Computed values

With PBE+D3(BJ), we obtain for a sheet of β-PbO (Pbcm) (2 layers) a mean nearest-neighbor separation of 2.245 Å, a height difference Δz between the highest and lowest atoms of 8.644 Å and an average interlayer spacing of 5.917 Å. Calculations on VMoO5 (P4/n) with hybrid DFT (HSE06) yield a maximum local spin moment of 0.685 Bohr magnetons. Experimentally, it has an ordered moment of 0.41 μB (for V, 2 K, neutron powder diffraction). With DFT (r2SCAN), we obtain for the chalcopyrite CdGeP2 (110) surface (I-42d) (4.0 Å thick) an ionization potential of 5.84 eV. Calculations on the PdPtGeSi (100) surface (Pmn2_1) (8.9 Å thick) with DFT-PBEsol yield a surface energy of 1.55 J/m2. Calculations on the In3Ag2Au3Pd4 (010) surface (Imm2) (6.3 Å thick) with DFT (r2SCAN) (remark: doubtful) yield a DOS within ~0.2 eV of EF of 0.469 states/eV per atom. Calculations on a neutral vacancy on the Ti sublattice (site 1 of 2) in Ti2SrBaO6 (R3m) (30-atom host supercell, chemical potentials taken from the elemental phases) with MACE-MPA-0 (machine-learned potential) yield an E_f of 13.52 eV. With DFT-PBE, we obtain for the (11-20) surface of CuPt-ordered Ga2PAs (R3m) (5.8 Å film) an ionization potential of 5.19 eV. Calculations on an ultrathin sheet of BiSbSe2Te (R3m) (3-layer slab) with PBE+D3(BJ) yield a mean nearest-neighbor separation of 2.900 Å, a height difference Δz between the highest and lowest atoms of 26.46 Å and an average interlayer spacing of 9.627 Å. With DFT-PBE, we obtain for a (110)-oriented film of Ni2Mn (film thickness ~8 Å) a total magnetic moment per atom of 1.60 μB/atom. Calculations on GaIn2AlP4 (Pm) with SCAN yield an atomic volume of 22.7 A^3/atom. Calculations on Hf2Au (I4/mmm) with DFT (r2SCAN) yield a DOS within ~0.2 eV of EF of 0.309 states/eV per atom and a mean magnitude of the group velocity on the Fermi surface of 5.480 10⁵ m/s. With DFT-PBEsol, we obtain for WSiC2 (P3m1) a DOS within ~0.4 eV of EF of 0.378 states/eV per atom. With PBE0@PBE, we obtain for an ultrathin sheet of BN (P-6m2) (4-layer slab) (remark: doubtful) an ionization potential of 7.05 eV. With DFT-PBEsol, we obtain for a neutral vacancy on the Ga sublattice (site 1 of 4) in AlGa4PAs4 (Cm) (supercell size: 30 atoms) an average displacement of first-nearest-neighbor atoms away from the defect site of -0.296 Å and a maximum atomic displacement in the host lattice of 0.318 Å. With optB88-vdW, we obtain for CdZn3Se4 (P-43m) (remark: doubtful: it includes the strain energy of another functional's geometry) an enthalpy of formation of -0.68 eV per atom. With DFT-PBEsol, we obtain for SnGe4Si (P3m1) a Hill-averaged shear modulus GH of 40.05 GPa, an E_Hill of 99.74 GPa, an elastic tensor component C11 of 121.7 GPa, an elastic tensor component C12 of 40.75 GPa, an elastic tensor component C13 of 31.97 GPa and an elastic tensor component C33 of 134.6 GPa. With DFT-PBE, we obtain for a neutral vacancy on the N sublattice (site 8 of 8) in GeSi5N8 (Pm) (supercell size: 28 atoms) (remark: doubtful) a computed largest gap near EF of 1.722 eV. Calculations on the fcc Ru (001) surface (3.8 Å thick) with EAM (force field) yield a surface energy of 2.89 J/m2. With DFT-PBEsol, we obtain for neutral antisite Ru on the Al sublattice in AlGaRu2 (P4/mmm) (supercell size: 32 atoms) a DOS within ~0.4 eV of EF of 0.828 states/eV per atom. Calculations on the (001) surface of molybdomenite (PbSeO3) (19.2 Å thick) with DFT (LDA) (remark: doubtful: it includes the strain energy of another functional's geometry) yield a surface energy of 0.26 J/m2. Calculations on neutral antisite Te on the Mo sublattice in a sheet of MoTe2 (36-atom supercell, Te-rich conditions) with SevenNet-0 (machine-learned potential) yield an E_f of 0.45 eV. Calculations on a neutral N vacancy in MoN (P63/mmc) (32-atom cell) with DFT-PBEsol yield an average displacement of first-nearest-neighbor atoms away from the defect site of -0.002 Å and a maximum atomic displacement in the host lattice of 0.056 Å. With DFT-PBEsol, we obtain for the (001) surface of MgO (Fm-3m) (12.6 Å film) a conduction band minimum below the vacuum level of 1.55 eV. As measured, MgO (Fm-3m) has an electron affinity of 1 eV. With PET-MAD-S 1.6 (machine-learned potential), we obtain for GaB2Al3N6 (P31m) a bulk modulus of 250 GPa. With PBE+D3(BJ), we obtain for Cl substituting for S in TaWSSe3 (P3m1) (1 in 4) a cell length a of 3.318 Å, a lattice constant c of 12.60 Å, an average distance from the dopant site to its 3 nearest neighbors of 2.566 Å and a relative change in volume per atom of 0.389 %. With DFT-PBE, we obtain for the Ni2GeSi (110) surface (Pmm2) (6.8 Å thick) a DOS within ~0.2 eV of EF of 0.370 states/eV per atom. With DFT-PBE, we obtain for the (100) surface of tetragonal WO3 (P4/ncc) (10.5 Å film) an ionization potential of 8.67 eV. With r2SCAN+D3(BJ)-ATM, we obtain for neutral interstitial Cu in NaSb3F10 (P6_3) (supercell size: 28 atoms) a net spin magnetisation per cell of 1 Bohr magnetons and a maximum local spin moment of 0.061 Bohr magnetons. Calculations on the neutral Ag self-interstitial in AgCoSi4 (R-3m) (supercell size: 24 atoms) with DFT-PBE yield a DOS within ~0.4 eV of EF of 0.283 states/eV per atom. Calculations on the (010) surface of Ti2CoPtSi2 (P21/m) (7.4 Å film) with DFT-PBEsol yield a DOS within ~0.2 eV of EF of 0.944 states/eV per atom. Calculations on IrLaSi3 (I4mm) with DFT (r2SCAN) yield a cell length a of 4.287 Å and a lattice constant c of 9.871 Å. In the lab, it shows a = 4.278, c = 9.831 Å (BaNiSn3-type tetragonal, 300 K, powder neutron diffraction). With DFT (LDA), we obtain for a neutral vacancy on the Mo sublattice in A15 Mo3Ge (32-atom supercell, Mo-rich conditions) an E_f of 1.97 eV.